Simulation summary

With DFT (PBEsol), we obtain for PbCu$_{2}$BeTe$_{4}$ (space group I-4) (remark: without LO-TO splitting) a highest Γ-point phonon frequency of 426 1/cm. With DFT (PBEsol), we obtain for Ga$_{3}$In$_{2}$P$_{2}$As$_{3}$ (space group Imm2) a calculated energy band gap of 0.27 eV. With DFT (r2SCAN), we obtain for In$_{2}$AgCu$_{3}$ (space group P1) an electronic DOS in a window of about ±0.4 eV centered on the Fermi energy of 0.207 states/eV per atom and a largest normal-mode wavenumber at the simulation cell's Brillouin-zone center of 284.1 1/cm. Experimentally, InAgO2 (R-3m) has a smallest direct gap of 3.0 eV (3-layer polytype, powder, diffuse reflectance). Calculations on delafossite InAgO$_{2}$ with rSCAN yield a calculated direct gap E$_{g}$,dir of 1.500 eV.